Crystal & Space group & Case & Theory & Remark & Result & experimental value \\
\hline
W2STe2Se & Cm & - & r2SCAN+rVV10 & - & conduction-band effective mass 0.50 m0 & - \\
tetragonal Al1 Mg3 Pd4 & I4/mmm, tetragonal & - & HISS+SOC & - & volume 15.3 Å³/atom & - \\
rhombohedral F6 Ni1 Sc1 & R3̄, rhombohedral & - & PBEsol & doubtful; without LO-TO splitting & highest Γ-point phonon frequency 611 cm-1 & - \\
trigonal Hf1 S2 Se2 Sn1 & P3̄m1, trigonal & -1.5% biaxial strain in the (0001) plane, other dimensions held & PBE0 & - & calculated electronic band gap 1.31 eV & - \\
tetragonal Au1 Ca1 Pb1 Zn2 & I4mm, tetragonal & - & r2SCAN & - & ρ 8.606 g/cm3; mean distance to the closest neighbouring atom 2.764 angstrom; a-axis length 4.162 angstrom; c lattice constant 12.81 angstrom; average Pb-site bond length (5 nearest neighbors) 2.855 angstrom & - \\
rhombohedral Al2 As1 In3 N4 & R3m, rhombohedral & - & PET-OMat-S (machine-learned potential) & - & K0 109 GPa & - \\
Ta3Pd & Pm-3n & - & PET-OMAD-S (machine-learned potential) & - & volume 16.9 Å³/atom & - \\
rhombohedral Co2 I1 Li1 O6 & R3, rhombohedral & - & PBEsol & - & K0 149 GPa & - \\
WCoPt & Imm2 & +2% uniaxial strain along [010] & r2SCAN & - & volume 13.7 Å³/atom & - \\
hexagonal Cu6 In1 Li1 & P6̄m2, hexagonal & - & PET-OMAD-S (machine-learned potential) & without LO-TO splitting & highest Γ-point phonon frequency 372 cm-1 & - \\
hexagonal As1 Rh1 Sr1 & P6₃/mmc, hexagonal & - & PBEsol & - & electronic density of states near the Fermi level (within about 0.2 eV) 0.909 states/eV per atom; Voigt–Reuss–Hill shear modulus 31.16 GPa; Hill-averaged Young's modulus 82.88 GPa; elastic stiffness coefficient c11 166.4 GPa; elastic stiffness coefficient c12 110.1 GPa; elastic stiffness coefficient c13 40.91 GPa & - \\
trigonal Cd1 O6 Zn5 & P31m, trigonal & on the lattice of MgZn5O6 & DD-RSH-CAM & - & calculated electronic band gap 3.52 eV & - \\
trigonal Br1 Cs1 O6 Pd1 & P312, trigonal & - & SevenNet-0+D3(BJ) (machine-learned potential) & - & volume 17.3 Å³/atom & - \\
trigonal Al2 Au2 Ba1 Mg1 & P3̄m1, trigonal & - & PBEsol & - & formation energy per atom -0.58 eV/atom & - \\
orthorhombic Ge2 Pt1 & Pnnm, orthorhombic & +3.6% uniaxial strain along [001] & r2SCAN & - & a-axis length 5.696 angstrom; unit-cell parameter b 6.189 angstrom; c lattice constant 3.063 angstrom; ρ 10.47 g/cm3; mean distance to the closest neighbouring atom 2.509 angstrom; shortest Ge nearest-neighbour distance 2.506 angstrom & Ge2 Pt1 (Pnnm): a = 5.779, b = 6.197, c = 2.914 Å (diffraction, on the paper's own axes) \\
orthorhombic Al1 Ir3 Ta1 & Cmcm, orthorhombic & - & PBEsol & - & K0 281 GPa & - \\